Computed values

formula; symmetry; system; method; conduction band minimum below the vacuum level [eV]; observed
B-tantala (001); -; 13.4 Å film; PBEsol; 5.71; Ta2O5 (phase not stated): electron affinity = 3.3 eV
layered LiMoO2 (11-20); R-3m; 5.5 Å film; LDA; 3.23; -
ordered In0.25Ga0.5Al0.25P (010); Cm; 5.9 Å film; PBEsol; 4.54; -
potassium chloride (KCl); -; (001) slab, 6.2 Å film; PBEsol; 1.23; KCl (Fm-3m): electron affinity = 0.6 eV (published photoelectric threshold minus luminescence-excitation gap)
Al3N2As (100); Imm2; 8.2 Å film; PBEsol; 3.84; -
monoclinic zirconium dioxide (010); -; 5.2 Å film; HSE06@PBE; 1.40; ZrO2 (phase not stated): electron affinity = 2.07 eV
zinc selenide (ZnSe); -; (110) slab, 8.0 Å film; PBEsol; 3.80; electron affinity = 4.12 eV ((110) face, photoemission ionisation energy minus band gap)
cadmium telluride (CdTe); -; (110) slab, 11.7 Å film; MS2; 3.94; CdTe (zinc blende, F-43m): electron affinity = 4.3 eV
Ga3P2As (11-20); P3m1; 7.8 Å film; LDA; 4.26; -
rock-salt strontium telluride (110); -; 4.7 Å film; vdW-DF; 1.77; SrTe (Fm-3m): electron affinity = 2.4 eV (temperature dependence of conductivity and thermionic emission)
KO3Br (11-20); R3m; 14.8 Å film; HSE06; 1.95; -
galena (lead(II) sulfide); -; (001) slab, 14.8 Å film; LDA; 3.89; PbS (Fm-3m): electron affinity = 4.6 eV (300 K)